DFT (r2SCAN) gives a C atom occupying a N lattice site (next to 2 Ge and 2 Hf) in Hf3Ge3N8 (space group Imm2, no. 44) (12.5% C doping) a lattice constant a of 6.016 Å, a lattice constant b of 6.255 Å, a lattice constant c of 9.148 Å, a mean distance from the doped site to its 4 nearest neighbours of 2.145 Å and a change in volume per atom of 2.595 %.
Experiment gives LiInSn (F-43m) a = 6.676 Å (diffraction). DFT (PBEsol) gives half-Heusler LiInSn a lattice constant a of 6.681 Å, a density of 5.357 g/cm³, a mean distance to the nearest neighbour of 2.893 Å and a shortest distance between two atoms of 2.893 Å.
r²SCAN+D3(BJ) gives TiSnSe4 (space group P3m1) a lattice constant a of 3.705 Å and a lattice constant c of 12.32 Å.
DFT (PBEsol) predicts that Ge5C3 (space group Cm, no. 8) has a lattice constant a of 10.92 Å, a lattice constant b of 3.364 Å, a lattice constant c of 6.321 Å, a density of 5.760 g/cm³, a mean distance to the nearest neighbour of 1.902 Å and a β of the conventional cell of 97.38 °.
DFT (PBE) gives Mg2SnGeO6 (space group R3) a lattice constant a of 5.180 Å and a lattice constant c of 14.02 Å.
DFT (PBEsol) gives Co2PtNiSi4 (space group Pm, no. 6) a lattice constant a of 5.170 Å, a lattice constant b of 3.320 Å, a lattice constant c of 5.773 Å, a density of 8.111 g/cm³, a mean distance to the nearest neighbour of 2.281 Å and a mean distance from Pt to its 10 nearest neighbours of 2.565 Å.
DFT (r2SCAN) gives a Ga atom occupying a Cd lattice site in ordered Hg0.5Cd0.5S0.5Te0.5 (space group P-4m2, no. 115) (25% Ga doping) a lattice constant a of 4.408 Å, a lattice constant c of 12.37 Å, a mean distance from the doped site to its 4 nearest neighbours of 2.497 Å and a change in volume per atom of -0.824 %.
In experiments on InAs (P63mc), a = 4.274 Å (wurtzite). In experiments on InAs (sphalerite, F-43m), the density is 5.668 g/cm³ (300 K, X-ray density). DFT (PBE) predicts that wurtzite InAs (space group P63mc, no. 186) has a lattice constant a of 4.356 Å, a lattice constant c of 7.158 Å, a density of 5.357 g/cm³, a mean distance to the nearest neighbour of 2.671 Å and a shortest distance between two atoms of 2.671 Å.